W2VSi2C5 (P3m1) by r2SCAN (remark: without LO-TO splitting) → highest-frequency Γ mode without LO–TO splitting 797 cm-1
Ta3Mo2Co (P4/mmm) by r2SCAN (remark: without LO-TO splitting) → highest-frequency Γ mode without LO–TO splitting 247 cm-1
rhombohedral MgCdZn3S5 (R3m), +2% strain along [1-100], no Poisson relaxation by PBEsol (remark: without LO-TO splitting) → highest-frequency Γ mode without LO–TO splitting 379 cm-1
orthorhombic SrLa2Al2 (Cmmm) by PBEsol (remark: without LO-TO splitting) → highest-frequency Γ mode without LO–TO splitting 333 cm-1
antiperovskite Ba3SnO (Pm-3m) by PBEsol (remark: without LO-TO splitting) → highest-frequency Γ mode without LO–TO splitting 163 cm-1
hexagonal CaCuP (P6_3/mmc) by HSE06 (remark: without LO-TO splitting) → highest-frequency Γ mode without LO–TO splitting 293 cm-1
MgO (P3m1), on the lattice of ZnO by PET-OMat-S (machine-learned potential) (remark: without LO-TO splitting) → highest-frequency Γ mode without LO–TO splitting 639 cm-1; vs lab value: unstrained MgO (rocksalt, Fm-3m): highest zone-centre phonon 396.5 cm⁻¹ (single crystal, 295 K, infrared reflectance)
orthorhombic PtPd2 (Cmcm), -4.5% uniaxial strain parallel to [001] by EAM (force field) (remark: without LO-TO splitting) → highest-frequency Γ mode without LO–TO splitting 212 cm-1
cubic HfZrMo4 (F-43m) by MACE-MPA-0 (machine-learned potential) (remark: without LO-TO splitting) → highest-frequency Γ mode without LO–TO splitting 212 cm-1
Ag2GaBO4 (I-4), -0.75% biaxial strain in the (001) plane by MACE-MPA-0+D3(BJ) (machine-learned potential) (remark: without LO-TO splitting) → highest-frequency Γ mode without LO–TO splitting 843 cm-1
monoclinic Lu4Se5S (Pm) by PET-MAD-S 1.6 (machine-learned potential) (remark: without LO-TO splitting) → highest-frequency Γ mode without LO–TO splitting 281 cm-1
AgCu2Ga (P4/mmm), on the lattice of RhCu2Ga by MACE-MPA-0 (machine-learned potential) (remark: without LO-TO splitting) → highest-frequency Γ mode without LO–TO splitting 241 cm-1
rhombohedral AgIn2BiI6 (R3) by PBEsol (remark: without LO-TO splitting) → highest-frequency Γ mode without LO–TO splitting 121 cm-1
RbLiMg3O4 (Cm) by PBEsol (remark: without LO-TO splitting) → highest-frequency Γ mode without LO–TO splitting 617 cm-1
RbNaZn2P2 (P-3m1) by GAM (remark: without LO-TO splitting) → highest-frequency Γ mode without LO–TO splitting 309 cm-1
rhombohedral LuSc3O6 (R-3) by r2SCAN (remark: without LO-TO splitting) → highest-frequency Γ mode without LO–TO splitting 646 cm-1
rhombohedral In3Ga2As4Sb (R3m), +2% equibiaxial strain in (0001) by r2SCAN (remark: without LO-TO splitting) → highest-frequency Γ mode without LO–TO splitting 247 cm-1
cubic Rb2CaMgF6 (Fm-3m), at p = 4.5 GPa by LDA (remark: without LO-TO splitting) → highest-frequency Γ mode without LO–TO splitting 551 cm-1
tetragonal MgAuPd2 (P4/mmm) by PET-OMat-S (machine-learned potential) (remark: without LO-TO splitting) → highest-frequency Γ mode without LO–TO splitting 226 cm-1
tetragonal ScInBiO2 (I4mm) by HSE06 (remark: without LO-TO splitting) → highest-frequency Γ mode without LO–TO splitting 565 cm-1
tetragonal YCuP2 (I-4m2) by HSE06 (remark: without LO-TO splitting) → highest-frequency Γ mode without LO–TO splitting 448 cm-1
tetragonal Zr2ReRh (P4/mmm) by HSE06 (remark: without LO-TO splitting) → highest-frequency Γ mode without LO–TO splitting 284 cm-1
monoclinic Cu2Ga2Se3S (C2) by PET-OMat-S+D3(BJ) (machine-learned potential) (remark: without LO-TO splitting) → highest-frequency Γ mode without LO–TO splitting 326 cm-1
monoclinic RbKTl2Au4Te4 (C2/m) by SevenNet-l3i5 (machine-learned potential) (remark: without LO-TO splitting) → highest-frequency Γ mode without LO–TO splitting 156 cm-1
trigonal Nb2Fe (P-3m1), at p = 2.5 GPa by PBEsol (remark: without LO-TO splitting) → highest-frequency Γ mode without LO–TO splitting 268 cm-1
rhombohedral CS2 (R-3c) by r²SCAN+D3(BJ) (remark: without LO-TO splitting) → highest-frequency Γ mode without LO–TO splitting 1582 cm-1; vs lab value: CS2 (Cmce): highest zone-centre phonon 1530 cm⁻¹ (ATR infrared)
PtSb2 (Fm-3m) by optB88-vdW (remark: without LO-TO splitting) → highest-frequency Γ mode without LO–TO splitting 130 cm-1; vs lab value: PtSb2 (Pa-3): highest zone-centre phonon 202 cm⁻¹ (single crystal, 295 K, far-infrared reflectivity)
IrNiCu (I4mm), at 7.5 GPa by HSE06 (remark: without LO-TO splitting) → highest-frequency Γ mode without LO–TO splitting 280 cm-1
orthorhombic Ta2NbCN2 (Imm2) by PBEsol (remark: without LO-TO splitting) → highest-frequency Γ mode without LO–TO splitting 739 cm-1
monoclinic MgZn5S2Se4 (Cm) by r2SCAN (remark: without LO-TO splitting) → highest-frequency Γ mode without LO–TO splitting 349 cm-1
cubic Sr2AuAs (Fm-3m) by PET-OMat-S (machine-learned potential) (remark: without LO-TO splitting) → highest-frequency Γ mode without LO–TO splitting 119 cm-1
triclinic SrPbCl2I2 (P-1) by vdW-DF-C09 (remark: without LO-TO splitting) → highest-frequency Γ mode without LO–TO splitting 204 cm-1